Simulation summary

When tetragonal Bi<sub>2</sub>O<sub>2</sub>S in I4/mmm, no. 139 is calculated with GGA-PBEsol, the unit-cell parameter a is 3.823 Å and the unit-cell parameter c is 11.92 Å.
When orthorhombic ZrTiN<sub>2</sub>I<sub>2</sub> in Pmm2, no. 25 is calculated with HSE, the calculated smallest valence-to-conduction band gap at the same k-point is 1.260 eV.
When substitutional Cd on the Li site (Cd<sub>Li</sub>) in rhombohedral LiMnF<sub>3</sub> in R-3, no. 148 (substituted fraction x = 1/8) is calculated with r²SCAN, the unit-cell parameter a is 5.345 Å, the unit-cell parameter c is 13.87 Å, the ⟨d⟩ from the doped site to its 6 NNs is 2.421 Å and the relative variation of the volume per atom is 4.543 %.
When BaPbSn2O6 in Fm-3m is calculated with GGA-PBEsol (remark: doubtful), the average ε<sub>∞</sub> is 5.607.
We ran optB88-vdW on trigonal Ta<sub>2</sub>NbC<sub>3</sub> in P-3m1, no. 164 and found that its DOS within ~0.4 eV of E<sub>F</sub> is 0.325 states/eV per atom.
When the (100) facet of tetragonal HfH<sub>2</sub> (5.2 Å slab) is calculated with optB88-vdW, the surface energy γ is 2.14 J/m2.
When a neutral Al vacancy (V<sub>Al</sub>) in wurtzite AlN in P6<sub>3</sub>mc, no. 186 (36-atom simulation cell, Al-rich chemical potentials) is calculated with GGA-PBE, the defect formation enthalpy ΔH<sub>f</sub> is 9.11 eV.
We ran RPBE on a neutral O vacancy (next to 2 Ge and 1 Ti) in TiGeO4 in P-421m (24-atom cell, from the pure elements) (remark: doubtful: it includes the strain energy of another functional's geometry) and found that its defect formation enthalpy ΔH<sub>f</sub> is 3.67 eV.
We ran r²SCAN on the (100) facet of monoclinic Ti<sub>3</sub>MoSi<sub>2</sub>C<sub>6</sub> in C2, no. 5 (4.8 Å slab) and found that its surface energy γ is 1.64 J/m2.
When the (100) facet of theta-Al<sub>2</sub>Cu in I4/mcm, no. 140 (5.9 Å slab) is calculated with PW91 (remark: doubtful: it includes the strain energy of another functional's geometry), the surface energy γ is 1.19 J/m2.
We ran GGA-PBE on rhombohedral Sn<sub>2</sub>Si<sub>2</sub>Ge<sub>3</sub>C in R3m, no. 160 and found that its atomic volume is 22.3 Å³ per atom.
We ran PBE+D3(BJ) on a 2D sheet of monoclinic Hf<sub>2</sub>ZrS<sub>2</sub>Se<sub>4</sub> in Cm, no. 8 (layer count 2) and found that its cleavage energy E<sub>cl</sub> is 0.44 J/m2.
We ran GGA-PBEsol on monoclinic SnGeSiN<sub>4</sub> in P2<sub>1</sub>/m, no. 11 and found that its calculated width of the largest electronic gap close to E<sub>F</sub> is 1.889 eV and its calculated HOMO-LUMO energy gap ΔE<sub>HL</sub> is 1.889 eV.
We ran WC on the (100) surface of LiFeP in P4/nmm (9.1 Å film) (remark: doubtful: it includes the strain energy of another functional's geometry) and found that its surface energy γ is 1.83 J/m2.
We ran GGA-PBE on the (010) surface of FeAs2 in Pnnm (18.0 Å film) and found that its work function is 4.91 eV.
We ran GLLB-SC on rhombohedral Cd<sub>2</sub>AsPSe<sub>6</sub> in R3, no. 146 and found that its hole conductivity effective mass (directional harmonic mean) is 0.921 m₀.
When a neutral Mo vacancy (V<sub>Mo</sub>) in hexagonal MoRu<sub>3</sub> in P6<sub>3</sub>/mmc, no. 194 (supercell size: 24 atoms) is calculated with GGA-PBEsol, the DOS within ~0.4 eV of E<sub>F</sub> is 1.021 states/eV per atom.
We ran GGA-PBEsol on tetragonal Nb<sub>2</sub>Cr<sub>2</sub>CN in P4mm, no. 99 and found that its DOS within ~0.2 eV of E<sub>F</sub> is 0.428 states/eV per atom.
When the (0001) surface of alpha-quartz SiO2 in P3221 (5.5 Å film) is calculated with HSE06@PBE, the valence band maximum below the vacuum level is 9.64 eV. Measurements on SiO2 (amorphous) find an ionisation energy of 9.4 eV.
We ran GGA-PBEsol on a neutral N vacancy (site 2 of 2) in β-Si3N4 in P63/m (28-atom cell) (remark: doubtful) and found that its total magnetization of the cell is 0.305 Bohr magnetons and its highest spin magnetic moment among all atomic sites is 0.042 Bohr magnetons.
We ran GGA-PBEsol on the (010) surface of Pb2ZrTiO6 in Amm2 (16.0 Å film) and found that its average nearest-neighbor distance is 2.033 Å, its slab thickness between the outermost nuclei is 15.67 Å and its separation of the closest pair of atoms is 1.770 Å.
When Ir substituting for Fe in pyrite FeS2 in Pa-3 (1 in 8) is calculated with GGA-PBE, the calculated width of the largest electronic gap close to E<sub>F</sub> is 0.222 eV and the calculated HOMO-LUMO energy gap ΔE<sub>HL</sub> is 0.000 eV.
We ran PET-OMat-S (machine-learned potential) on substitutional Ni on the Cu site (Ni<sub>Cu</sub>) in orthorhombic AgCuAl<sub>6</sub> in Pmmm, no. 47 (substituted fraction x = 1/4) and found that its substitution energy E<sub>sub</sub> is -0.62 eV.
We ran GGA-PBEsol on the (110) facet of cubic AgSe in F-43m, no. 216 (8.3 Å slab) and found that its surface energy γ is 0.35 J/m2.
When tetragonal MgSnSe<sub>2</sub> in P4/mmm, no. 123 is calculated with LDA, the DOS within ~0.4 eV of E<sub>F</sub> is 0.096 states/eV per atom.
We ran GGA-PBE on neutral interstitial As (As<sub>i</sub>) in trigonal In<sub>3</sub>As<sub>2</sub>Sb in P3m1, no. 156 (24-atom simulation cell, with respect to the elemental phases) (remark: doubtful: it includes the strain energy of another functional's geometry) and found that its defect formation enthalpy ΔH<sub>f</sub> is 2.11 eV.
We ran HSE06@PBE on tetragonal CdIn<sub>2</sub>S<sub>4</sub> in I4<sub>1</sub>/amd, no. 141 and found that its calculated width of the largest electronic gap close to E<sub>F</sub> is 1.929 eV and its calculated HOMO-LUMO energy gap ΔE<sub>HL</sub> is 1.929 eV. Experimentally, CdIn2S4 (thiospinel, Fd-3m) has a band gap of 2.3 eV (powder, UV-vis/NIR diffuse reflectance).
We ran GGA-PBE on NaAgTaSbO6 in R3 and found that its ρ is 7.205 g/cc, its average nearest-neighbor distance is 2.081 Å, its mean interatomic distance between silver and its 3 nearest neighbouring atoms is 2.413 Å and its mean interatomic distance between sodium and its 3 nearest neighbouring atoms is 2.400 Å.
We ran r²SCAN on substitutional N on the C site (N<sub>C</sub>) (site 2 of 2) in hexagonal HfC in P6<sub>3</sub>mc, no. 186 (substituted fraction x = 1/16) (remark: doubtful) and found that its total magnetization of the cell is 0.002 Bohr magnetons and its highest spin magnetic moment among all atomic sites is 0.000 Bohr magnetons.
When substitutional I on the Te site (I<sub>Te</sub>) (next to 3 W) in hexagonal TaWTe<sub>4</sub> in P-6m2, no. 187 (x_I = 6.25%) is calculated with rev-vdW-DF2 (remark: doubtful: the cells may differ in a second way, such as a distortion that only some of them made, so their differences needn't come from the stated change), the unit-cell parameter a is 3.606 Å, the unit-cell parameter c is 13.84 Å, the ⟨d⟩ from the doped site to its 3 NNs is 2.774 Å and the relative variation of the volume per atom is -0.809 %.
When orthorhombic Y<sub>2</sub>O<sub>3</sub> in Pbcn, no. 60 is calculated with GGA-PBE, the calculated bandgap is 4.34 eV. Experimentally, Y2O3 (cubic, Ia-3) has a band gap of 5.6 eV.
We ran revPBE on the (110) facet of cubic Cu in Fm-3m, no. 225 (5.1 Å slab) and found that its calculated bandgap is 0.00 eV. Experiment gives bulk Cu (Fm-3m) a band gap of 0 eV (a metal, no gap).